We ran vdW-DF3-opt1 on the (110) surface of Sr2Ta2O7 [C2/m] (16.7 Å film) and found that its IP is 6.22 eV.
We ran vdW-DF-cx on the (0 0 1) face of K2NiF4-type Sr2RuO4 (12.7 Å slab) (remark: doubtful: it includes the strain energy of another functional's geometry) and found that its surface energy per unit area is 0.93 J/m².
We ran HSEsol on the (0 1 0) face of C1 Si6 Sn1 [Cm] (5.5 Å slab) and found that its calculated band gap E_g is 0.35 eV.
We ran PET-MAD-S 1.6+D3(BJ) (machine-learned potential) on Bi1 Ir1 Th1 [F-43m] and found that its polycrystalline longitudinal sound velocity is 3.452 km s⁻¹, its transverse wave speed c_T in a polycrystalline solid is 1.558 km s⁻¹ and its elastic-constant Debye temperature T_D is 176.2 K.
We ran HSE06 hybrid DFT on the (11-20) face of Cr1 F6 Sr1 [R-3m] (3.6 Å slab) and found that its calculated band gap E_g is 3.31 eV.
We ran r2SCAN meta-GGA on AgFeRh4Ga2 [P4/mmm] and found that its average DOS within approximately ±0.4 eV of the Fermi level is 0.443 states/eV per atom, its spin polarization P close to the Fermi level is -21.86 % and its max. atomic spin moment m_s is 3.384 Bohr magnetons.
We ran LDA (VWN) on the (1 0 0) face of Co2 Ru1 Ta1 [I4/mmm] (9.2 Å slab) (remark: doubtful: it includes the strain energy of another functional's geometry) and found that its surface energy per unit area is 3.42 J/m².
We ran HSE06 hybrid DFT on the (100) surface of CoAg3Cu2 [C2/m] (8.2 Å film) (remark: doubtful: it includes the strain energy of another functional's geometry) and found that its surface energy per unit area is 1.13 J/m².
When a neutral Al vacancy (next to 6 Al, 2 Cu and 6 Ni) in PtNi4CuAl6 [P4mm] (24-atom cell) is calculated with r2SCAN meta-GGA (remark: doubtful: the result may have an error that comes from the set-up or the analysis), the mean radial shift ⟨Δr⟩ of the defect's first neighbours (negative if inward) is -0.033 Å.
When the (10-11) face of Au1 Pt2 Sr4 [R-3m] (8.8 Å slab) is calculated with DFT (PBEsol), the surface energy per unit area is 0.57 J/m².
We ran DFT (PBEsol) on the (11-20) face of Cd2 Dy1 [P6/mmm] (4.9 Å slab) and found that its surface energy per unit area is 1.00 J/m².
We ran r2SCANh on MgGeO3 ilmenite and found that its calculated widest gap in the density of states around E_F is 5.721 eV and its calculated ε(lowest unoccupied) − ε(highest occupied) is 5.721 eV. Experimentally, MgGeO3 (Pbca) has an optical gap of 5.68 eV (polycrystal, 295 K, diffuse reflectance).
We ran HSE06 hybrid DFT on the (11-20) face of Ca1 Hf1 N2 [R-3m] (11.4 Å slab) and found that its CBM depth below vacuum is 1.92 eV.
When a (110) slab of Bi1 Ca1 Pd1 (slab thickness of about 7 Å) is calculated with HSE06 hybrid DFT (remark: doubtful), the average DOS within approximately ±0.2 eV of the Fermi level is 0.609 states/eV per atom.
When SrYAgSSe2 [Cmcm] is calculated with HSE06 hybrid DFT, the E_f is -1.75 eV/atom.
We ran r2SCAN+D3(BJ)-ATM on neutral V_O (site 3 of 3) in Ir1 O6 Sr3 [P21/c] (relative to the pure elements, supercell of 40 atoms) (remark: not the ground state; doubtful: it includes the strain energy of another functional's geometry) and found that its formation energy E_f is 3.23 eV.
When the (10-10) face of Au1 O2 Rh1 [P63/mmc] (10.6 Å slab) is calculated with HSE06 hybrid DFT, the calculated direct gap E_g,dir is 1.296 eV.
We ran DSH on neutral V_F in F6 K1 Os1 [R-3] (cell size N_atoms = 24) and found that its calculated widest gap in the density of states around E_F is 4.663 eV, its calculated ε(lowest unoccupied) − ε(highest occupied) is 4.663 eV, its net spin magnetic moment per cell is 8 Bohr magnetons and its max. atomic spin moment m_s is 2.524 Bohr magnetons.
When neutral V_Ti in Mo1 N1 Ti1 [P4/nmm] (relative to the pure elements, supercell of 24 atoms) is calculated with SCAN+rVV10 (remark: doubtful: it includes the strain energy of another functional's geometry), the formation energy E_f is 4.41 eV.
We ran r2SCAN meta-GGA on Cd_Au (9-fold site) in Au4 Sr1 Zn6 [P-6m2] (Cd doping level: 12.5%) (remark: doubtful: the k-mesh, or the interpolation on it, may be too coarse) and found that its unit-cell parameter a is 7.366 Å and its length of lattice vector c is 4.304 Å.
When Si_Sb in As3 Ga2 In2 Sb1 [Fmm2] (sublattice concentration 1/4) is calculated with r2SCAN meta-GGA, the unit-cell parameter a is 8.368 Å, the cell length b is 8.442 Å, the length of lattice vector c is 12.04 Å, the mean distance between the dopant and its 4 nearest neighbours is 2.495 Å and the volume change per atom is -1.660 %.
When the (1 0 0) face of Co2 Ir1 Rh1 [I-4m2] (7.2 Å slab) is calculated with MGGAC, the average DOS within approximately ±0.2 eV of the Fermi level is 0.931 states/eV per atom, the spin polarization P close to the Fermi level is -29.68 % and the max. atomic spin moment m_s is 2.148 Bohr magnetons.
When Hf5 In8 Y1 [Cm] (middle impurity pair) is calculated with r2SCAN meta-GGA, the average DOS within approximately ±0.4 eV of the Fermi level is 0.642 states/eV per atom.
When the (110) surface of YPd2Sn [Fm-3m] (7.1 Å film) is calculated with HISS, the calculated band gap E_g is 0.00 eV. In experiments on bulk YPd2Sn (Fm-3m), the band gap is 0 eV (a metal, no gap).